Simulation summary

* Mo3VSe7Te (P3m1): LDA D(E) averaged from about 0.4 eV below to about 0.4 eV above EF 0.302 states/eV per atom, max. atomic spin moment ms 0.000 μB, degree of spin polarisation around EF -4.87 %
* Hf5Cu3 (P4/mmm), neutral Cu vacancy (13-fold site), 32-atom cell: r2SCAN+SOC D(E) averaged from about 0.4 eV below to about 0.4 eV above EF 0.744 states/eV per atom
* Ti4RuIr7Al4 (I41/amd), far pair: r2SCAN D(E) averaged from about 0.4 eV below to about 0.4 eV above EF 0.275 states/eV per atom, pair binding energy (negative = bound) 0.029 eV
* TaMoS2Se2 (P3m1), neutral Mo interstitial, 36-atom cell: optB88-vdW (remark: doubtful: the cells may differ in a second way, such as a distortion that only some of them made, so their differences needn't come from the stated change) D(E) averaged from about 0.4 eV below to about 0.4 eV above EF 0.430 states/eV per atom
* NbPdPtRh (I-4m2): v2-sregTM D(E) averaged from about 0.4 eV below to about 0.4 eV above EF 0.684 states/eV per atom
* FeIn2Rh4Zn (P4/mmm), V_In^{×} (site 1 of 2), supercell size: 32 atoms: PBEsol D(E) averaged from about 0.4 eV below to about 0.4 eV above EF 0.509 states/eV per atom, degree of spin polarisation around EF -4.73 %, total magnetic moment per cell 17.71 μB, max. atomic spin moment ms 3.308 μB
* Ga2RhSr6 (P31m): v2-sregTM D(E) averaged from about 0.4 eV below to about 0.4 eV above EF 0.756 states/eV per atom
* C6HfTa5 (P-3m1): r2SCAN D(E) averaged from about 0.4 eV below to about 0.4 eV above EF 0.286 states/eV per atom
* CInTiV (P-3m1): r2SCAN+rVV10 D(E) averaged from about 0.4 eV below to about 0.4 eV above EF 0.511 states/eV per atom
* AsP (P21/m): TASK D(E) averaged from about 0.4 eV below to about 0.4 eV above EF 0.108 states/eV per atom
* PdTi4 (I4/mmm), Nb_Ti (next to 1 Pd and 13 Ti), 1 out of 20: HSE06 D(E) averaged from about 0.4 eV below to about 0.4 eV above EF 0.712 states/eV per atom
* Ag3BaSn (I4mm): r2SCAN D(E) averaged from about 0.4 eV below to about 0.4 eV above EF 0.400 states/eV per atom
* Cl2O2Os, Cl_Os^{×} in a sheet, supercell size: 20 atoms: HSE12s+SOC (remark: doubtful) D(E) averaged from about 0.4 eV below to about 0.4 eV above EF 0.300 states/eV per atom
* CuAl2-type iron digermanide, Sb_Ge, 1 out of 16: OFR2 D(E) averaged from about 0.4 eV below to about 0.4 eV above EF 0.474 states/eV per atom, degree of spin polarisation around EF -5.52 %, total magnetic moment per cell 11.5 μB, max. atomic spin moment ms 1.609 μB
* HfPt9Zn2 (P4/mmm): vdW-DF2 D(E) averaged from about 0.4 eV below to about 0.4 eV above EF 0.819 states/eV per atom
* CoGeY (P4/nmm): r2SCAN+rVV10 D(E) averaged from about 0.4 eV below to about 0.4 eV above EF 0.787 states/eV per atom
* L12 AuCu3 (Pm-3m): LDA D(E) averaged from about 0.4 eV below to about 0.4 eV above EF 0.264 states/eV per atom
* Ti5Cu2Al3 (P-1), neutral Ti-on-Al antisite (next to 3 Al, 1 Cu and 8 Ti), 30-atom cell: HSEsol D(E) averaged from about 0.4 eV below to about 0.4 eV above EF 0.659 states/eV per atom
* NbSi3C4 (Pm), Ge substituting for C (site 1 of 8), 1 in 16: GFN1-xTB (tight binding) D(E) averaged from about 0.4 eV below to about 0.4 eV above EF 0.435 states/eV per atom
* In3MgSc4 (Pmma), V_In^{×} (site 3 of 3), supercell size: 32 atoms: r2SCAN D(E) averaged from about 0.4 eV below to about 0.4 eV above EF 0.817 states/eV per atom
* AlCuGa4O8 (F-43m), H_i^{×}, supercell size: 28 atoms: r2SCAN (remark: doubtful: a missing or small moment may come from starting with too little spin, or none) D(E) averaged from about 0.4 eV below to about 0.4 eV above EF 0.250 states/eV per atom
* CuNb4RuW2 (R-3m): r2SCAN+SOC D(E) averaged from about 0.4 eV below to about 0.4 eV above EF 0.555 states/eV per atom
* In2Pt9W (P4/mmm): AM05 D(E) averaged from about 0.4 eV below to about 0.4 eV above EF 0.515 states/eV per atom
* Zr2VSe6, neutral Zr-on-V antisite in a sheet, 36-atom cell: PBEsol D(E) averaged from about 0.4 eV below to about 0.4 eV above EF 0.384 states/eV per atom, degree of spin polarisation around EF 56.74 %, total magnetic moment per cell 3.455 μB, max. atomic spin moment ms 1.109 μB
* Al11LaRh (P-1): r2SCAN D(E) averaged from about 0.4 eV below to about 0.4 eV above EF 0.381 states/eV per atom
* rock-salt hafnium nitride (Fm-3m): r2SCAN D(E) averaged from about 0.4 eV below to about 0.4 eV above EF 0.301 states/eV per atom, shear modulus (VRH average) 164.9 GPa, Young's modulus (Voigt–Reuss–Hill average) 414.4 GPa, C11 609.4 GPa, C12 120.5 GPa, C44 126.1 GPa [measured: shear modulus = 202 GPa (cubic), Young's modulus = 530 GPa (fcc), C11 = 679 GPa (rock salt), C12 = 119 GPa (rock salt), C44 = 150 GPa (295 K, neutron scattering)]
* O6TaTi2 (P42/mnm): r2SCAN D(E) averaged from about 0.4 eV below to about 0.4 eV above EF 0.284 states/eV per atom, degree of spin polarisation around EF 72.51 %, max. atomic spin moment ms 0.372 μB
* ordered Hf1.5Ti1.5Al (Pmmm): PBEsol D(E) averaged from about 0.4 eV below to about 0.4 eV above EF 0.968 states/eV per atom
* Zr10Ga3Bi3 (P-62m): LDA D(E) averaged from about 0.4 eV below to about 0.4 eV above EF 0.682 states/eV per atom
* TiNbRuAl5 (P4/mmm): HSE06 D(E) averaged from about 0.4 eV below to about 0.4 eV above EF 0.495 states/eV per atom
* Sc3Ir2Ga3 (P31m), neutral Ir interstitial, 24-atom cell: PBEsol D(E) averaged from about 0.4 eV below to about 0.4 eV above EF 0.628 states/eV per atom
* CuSnBiTe3 (P21/m): r2SCAN+SOC D(E) averaged from about 0.4 eV below to about 0.4 eV above EF 0.250 states/eV per atom